First-principles data

Compound; Symmetry; Case; Theory; Remark; Result; experiment
MnFeO3; No. 161; -; DFT-r2SCAN; doubtful; "N(E) within ~0.2 eV of E_F 0.579 states/eV per atom; spin polarisation in the vicinity of the Fermi level -34.64 %"; -
coesite (SiO2); -; biaxially strained by -3% in the (001) plane; DFT-PBEsol; -; "maximum distance from O to its first-shell neighbors 1.625 Å; lattice strain Δd/d_0 of the (001) planes 1.704 %"; -
Pb2HfZrO6; No. 107; -; DFT (LDA); -; calculated band gap E_g 2.1 eV; -
Nb2S3Se; No. 156; biaxially strained by -1% in the (0001) plane; PBE+D3(BJ); -; lattice strain Δd/d_0 of the (0001) planes 0.467 %; -
rock-salt ZrC; -; -; rSCAN; -; N(E) within ~0.2 eV of E_F 0.133 states/eV per atom; -
MnVNP; No. 9; +1.6% biaxial (001) strain at constant perpendicular cell length; DFT-PBEsol; doubtful; strain-induced change in total energy 6.332 meV atom⁻¹; -
NaBiHf2O6; P4/mmm; -; DFT-r2SCAN; -; volume 13 Å³ per atom; -
W3MoS4Se4; No. 6; +0.75% uniaxial deformation along [010]; GFN1-xTB (tight binding); doubtful; electron effective mass m* 0.94 mₑ; -
In2BAs3; P3m1; -; DFT-PBE; doubtful; mass per unit volume 5.299 g/cm^3; -
Sn2GaTaO6; No. 123; -; HSE06@PBE; -; calculated smallest direct gap 2.588 eV; -
SrHF; F-43m; +0.75% biaxial strain in the (001) plane; DFT-PBEsol; -; volume 16 Å³ per atom; -
Ge4SSe3; No. 6; -; rev-vdW-DF2; -; "lattice constant a 4.371 Å; lattice constant b 3.840 Å; cell parameter along the c axis 10.88 Å; mass per unit volume 5.088 g/cm^3; mean distance to the closest neighbouring atom 2.543 Å; lattice parameter β (conventional cell) 90.36 deg"; -
Mn2NiCdSb2; No. 160; -; PET-OMat-S (machine-learned potential); -; formation energy per atom 0.1 eV per atom; -
Mo2SSe2Te; Pm; -1% uniaxial strain along [010]; GW (G0W0@PBE); -; calculated band gap E_g 1.0 eV; -
SrHfO3; P4mm; -; DFT-PBE; -; calculated smallest direct gap 4.206 eV; SrHfO3 (Pnma): band gap = 6.1 eV (film, spectroscopic ellipsometry)
BaSrZr2O6; No. 123; 2 GPa; DFT-PBE; -; ΔV/V_0 -1.280 %; -
Sn5Ge7; No. 5; biaxially strained by +3% in the (010) plane; DFT-PBEsol; -; volume 25 Å³ per atom; -
CdZnO2; P3m1; at 20 GPa; DFT-PBEsol; without LO-TO splitting; maximum zone-center phonon frequency (no LO-TO splitting) 668 cm⁻¹; -
SiS2; P63/mmc; -; DFT-r2SCAN; -; N(E) within ~0.2 eV of E_F 0.089 states/eV per atom; -
ScInN2; R-3m; -1% biaxial strain in the (10-10) plane; MACE-MPA-0 (machine-learned potential); -; volume 12 Å³ per atom; -
CdI2-type MgI2; No. 164; biaxially strained by +2.4% in the (0001) plane; vdW-DF2; -; electron effective mass m* 0.26 mₑ; -
SnSb2Te4; -; two-dimensional (2D) nanosheet; DFT-r2SCAN; -; calculated smallest direct gap 0.802 eV; -
Co3Ge2; No. 187; -; DFT-PBEsol; -; magnetic moment per atom 0.4 μB per atom; -
InAl3O6; R3; -; TPSS; -; calculated smallest direct gap 3.893 eV; -
SnGe3S4; No. 6; +0.5% uniaxial deformation along [100]; DFT-PBEsol; -; "lattice constant a 3.922 Å; lattice constant b 7.680 Å; cell parameter along the c axis 5.509 Å; mass per unit volume 4.653 g/cm^3; mean distance to the closest neighbouring atom 2.553 Å; shortest Ge–X distance (X in the first shell) 2.500 Å"; -
HfMoCO; P3m1; -; PET-OMAD-S (machine-learned potential); -; "isotropic shear modulus μ (Hill approximation) 89.53 GPa; Young's modulus (Voigt–Reuss–Hill average) 239.0 GPa; single-crystal elastic constant C11 406.4 GPa; single-crystal elastic constant C12 119.4 GPa; single-crystal elastic constant C13 163.6 GPa; single-crystal elastic constant C33 478.6 GPa"; -
Ge2SbGaTe5; No. 156; -; DFT (LDA); -; softest optical mode frequency at q = 0 (negative if unstable) 30.04 cm⁻¹; -
Mg3FeB8; Cmmm; +1% biaxial strain in the (001) plane; DFT-r2SCAN; doubtful; volume 9 Å³ per atom; -
GeSi3; No. 160; biaxially strained by +4.5% in the (0001) plane; GFN1-xTB (tight binding); without LO-TO splitting; maximum zone-center phonon frequency (no LO-TO splitting) 389 cm⁻¹; Si0.75Ge0.25 (diamond-type random alloy, Fd-3m): highest zone-centre phonon = 502 cm⁻¹ (film, 300 K, Raman scattering)
Hf2ZrTiSe8; No. 164; +2.4% biaxial (0001) strain at constant perpendicular cell length; r2SCAN+D3(BJ); -; "strain-induced change in total energy 12.07 meV atom⁻¹; average in-plane stress (σ_xx + σ_yy)/2 (tensile > 0) 3.252 GPa"; -
Ba2ZrTiO6; No. 99; -; r2SCAN+rVV10; doubtful: it includes the strain energy of another functional's geometry; relative energy vs. the Fm-3m polymorph 2.65 meV atom⁻¹; -
CoPd2Si6; No. 71; -; SCAN; doubtful: it includes the strain energy of another functional's geometry; formation energy per atom -0.3 eV per atom; -